Formula & Space group & System & Method & Remark & net magnetic moment μ [Bohr magnetons per atom] & experiment \\
\hline
Fe$_2$ZnSi & P4/mmm, No. 123 & +4.5% uniaxial strain parallel to [001] & LDA (VWN) & - & 0.3 & - \\
FeRhPdMn & I-4m2, No. 119 & - & DFT-r2SCAN & doubtful: it relaxed to a cell whose proportions differ from the given one's by over 8% & 0.1 & - \\
NbWRu2Co2 & Imm2 & - & DFT-PBEsol & - & 0.1 & - \\
NbCo2Ir & Fm-3m & on the lattice of NbCo2Al & TM & - & 0.8 & - \\
ErAgTe$_2$ & P-42$_1$m, No. 113 & at a pressure of 2 GPa & DFT-HSE06 & - & 0.8 & - \\
MnPd$_2$Ag & P4/mmm, No. 123 & at a pressure of 16 GPa & DFT-HSE06 & - & 1.2 & - \\
Fe$_2$Mn & C2/m, No. 12 & -1.5% uniaxial strain parallel to [010] & DFT-PBEsol & - & 0.0 & - \\
MnPt$_2$Co$_3$ & C2/m, No. 12 & +1.5% axial strain along [010] at fixed cross-section & HISS & - & 1.8 & - \\
MnO$_4$ & P2/m, No. 10 & ferromagnetically ordered & rev-vdW-DF2 & - & 0.2 & - \\
hexagonal Gd$_2$O$_3$ & P-3m1, No. 164 & biaxial ε$_∥$ = +1.6%, (11-20) plane & DFT-PBEsol & - & 2.8 & - \\
MnPdO$_4$ & C2/m, No. 12 & - & rev-vdW-DF2 & - & 0.5 & - \\
CrAu5 & C2/m & +2% uniaxial strain along [001] & DFT-PBEsol & - & 0.0 & - \\
CrCoCuIn & P4/nmm, No. 129 & - & DFT-PBEsol & - & 0.8 & - \\
Co2IrNi3Ga2 & P-4m2 & +0.75% biaxial strain in the (001) plane & r²SCAN+rVV10 & - & 0.6 & - \\
Zr$_5$Au$_4$Co & P4/mmm, No. 123 & - & DFT-PBEsol & doubtful & 0.1 & - \\
UOs2 & Fd-3m & - & DFT-r2SCAN & - & 0.7 & - \\
SrCo$_2$O$_3$ & Cmmm, No. 65 & - & DFT (LDA) & doubtful & 0.6 & - \\
wolframite-type NiWO$_4$ & - & magnetic configuration: parallel & HSEsol & - & 0.3 & - \\
Gd$_3$Ga$_5$O$_{12}$ garnet & - & - & HSE12s & - & 1.1 & - \\
Fe$_2$Pt & P-3m1, No. 164 & at a pressure of 10 GPa & DFT-PBEsol & - & 2.0 & - \\
LiMgPdSn-type MnFeCoGa & - & biaxial ε$_∥$ = -0.75%, (001) plane & DFT-r2SCAN & - & 1.7 & unstrained MnFeCoGa (F-43m): saturation moment per atom 0.8 μB (5 K, SQUID magnetometry) \\
DyCuPb & F-43m & - & DFT-r2SCAN & - & 1.6 & - \\
SrRuTeO6 & P312 & -0.75% biaxial strain in the (0001) plane & DFT-HSE06 & - & 0.2 & - \\
CuFeS$_2$ & I-4, No. 82 & +4.5% axial strain along [001] at fixed cross-section & optB88-vdW & - & 0.0 & - \\